Computed values

compound  space group  case  method  remark  result  experimental value
monoclinic TiTaO4  P2/c  -  PBEsol  -  formation energy -2.92 eV per atom  -
triclinic Si27PC4  P1  middle pair  PBEsol  -  DOS within ~0.4 eV of E_F 0.143 states/eV per atom; pair interaction energy E_int (negative values indicate attraction) 0.285 eV  -
tetragonal SmMoO4  I4_1/amd  -  r2SCAN  -  net magnetization 1.00 μB/atom  -
tetragonal La4Ag3Sn  I4/mmm  (100)-oriented surface, 5.4 Å thick film  r2SCAN+SOC  doubtful: it includes the strain energy of another functional's geometry  surface formation energy 0.80 J/m2  -
tetragonal Zr5AgIn4  P4/mmm  Hg substitutional on In (site 1 of 2), substituted fraction x = 1/16  r2SCAN  -  DOS within ~0.4 eV of E_F 0.639 states/eV per atom  -
IrNi2CuAl4  Pmm2  neutral Cu-on-Ir antisite (next to 8 Al, 3 Cu and 3 Ir), 32-atom cell  LDA  -  DOS within ~0.4 eV of E_F 0.323 states/eV per atom  -
KSn2Se2S2  P1  -  r2SCAN+D3(BJ)  doubtful: it includes the strain energy of another functional's geometry  formation energy -0.76 eV per atom  -
orthorhombic Hf3Mo2Pd  Cmmm  (010)-oriented surface, 6.9 Å thick film  HSE06  -  calculated VBM–CBM gap 0.00 eV  -
hexagonal Ni3Ge  P6_3/mmc  neutral Ni-on-Ge antisite, supercell of 24 atoms, under nickel-rich conditions  MACE-MPA-0 (machine-learned potential)  -  E_form 0.14 eV  -
tetragonal GdYNb2O8  I-4m2  -  HSE06  -  net magnetization 0.58 μB/atom  -
cubic MnPdCu4  F-43m  Re substitutional on Mn, substituted fraction x = 1/4  LDA  doubtful: it includes the strain energy of another functional's geometry  substitution energy E_sub 0.44 eV  -
trigonal Ba2Zn2O2SeTe  P3m1  -  r2SCAN+D3(BJ)-ATM  -  m_h* (harmonic average over directions) 0.359 m₀  -
orthorhombic BaSnBi2  Cmcm  -  vdW-DF3-opt2  doubtful  DOS within ~0.2 eV of E_F 0.426 states/eV per atom  -
tetragonal LiVN2  I-42d  neutral Li vacancy defect, 40-atom supercell  r2SCAN+rVV10  -  total magnetic moment per cell 1 μ_B; largest single-site spin moment (m_max) 0.094 μ_B  -
Sc2Zr2O7  C2/m  -  rSCAN  doubtful: it includes the strain energy of another functional's geometry  formation energy -3.68 eV per atom  -
orthorhombic WCrB  Pnma  (001)-oriented surface, 10.6 Å thick film  PBEsol  -  surface formation energy 3.92 J/m2  -
tetragonal InAlSb2  P-4m2  neutral In vacancy defect, 32-atom supercell  r2SCAN  -  mean radial displacement of the defect's first coordination shell (positive outward) -0.359 angstrom; max. displacement of host atoms 0.399 angstrom  -
GaSF  -  Sn substitutional on Ga in a sheet, substituted fraction x = 1/12  HISS  -  calculated widest band gap in the vicinity of the Fermi level 2.285 eV; calculated occupied-unoccupied gap 1.638 eV; total magnetic moment per cell 1 μ_B; largest single-site spin moment (m_max) 0.177 μ_B  -
tetragonal zinc carbodiimide  I-42d  Hg substitutional on Zn, substituted fraction x = 1/12  r2SCAN+D4  -  calculated widest band gap in the vicinity of the Fermi level 3.061 eV; calculated occupied-unoccupied gap 3.061 eV  undoped ZnCN2 (I-42d): band gap 4.32 eV (indirect gap)
ScVSb  -  (001) film, about 13 Å thick (on the ordered crystal's own axes)  HSE06  -  vacuum work function 3.62 eV  -
orthorhombic CoCrP2  Pmc2_1  (110)-oriented surface, 8.2 Å thick film  r2SCAN  -  net magnetization 0.58 μB/atom  -
KYSiSe4  P21  -  PBEsol  -  volume 27.3 A^3/atom  -
tetragonal Fe4Ni5PtCu2  I4/mmm  -  EAM (force field)  -  volume 11.5 A^3/atom  -
Cu2HfS2Se  C2/m  (100) surface, 9.2 Å film  r2SCAN+SOC  -  electron affinity χ 3.56 eV  -
monoclinic NbVMo3  C2/c  Fe substitutional on Mo (next to 7 Mo, 6 Nb and 1 V), substituted fraction x = 1/18  r2SCAN  -  lattice constant a 4.426 angstrom; lattice constant b 15.65 angstrom; c-axis length 4.431 angstrom; ⟨d⟩ from the doped site to its 14 NNs 2.890 angstrom; relative change in mean atomic volume -1.139 %  -
trigonal NaSrLaF6  P3  neutral F vacancy defect (next to 8 F, 2 La, 1 Na and 1 Sr), 27-atom cell, chemical potentials of the pure elements  HSE06  doubtful: it includes the strain energy of another functional's geometry  E_form 6.67 eV  -
Li2UTe3  C2/m  (010) surface, 6.4 Å film  HSE06  -  calculated VBM–CBM gap 0.56 eV  -
SrPdNiAl5  Imm2  -  r2SCAN+rVV10  -  DOS within ~0.2 eV of E_F 0.310 states/eV per atom  -
orthorhombic Sr2Cu4GeAs3  C222  Hf substitutional on Sr, substituted fraction x = 1/6  WC  doubtful: it includes the strain energy of another functional's geometry  substitution energy E_sub 2.37 eV  -
tetragonal CoSi4  I4/mmm  -  r2SCAN+SOC  -  DOS within ~0.4 eV of E_F 0.245 states/eV per atom  -
FrTlCl3  -  slab cut parallel to the (110) plane, thickness of about 8 Å, with substitution of the outermost Cl by I  HSEsol  -  calculated smallest valence-to-conduction band gap at the same k-point 1.216 eV  -
hexagonal InGaS2  P6_3mc  freestanding sheet, 3L  HSE06@PBE  doubtful  IP 6.79 eV  -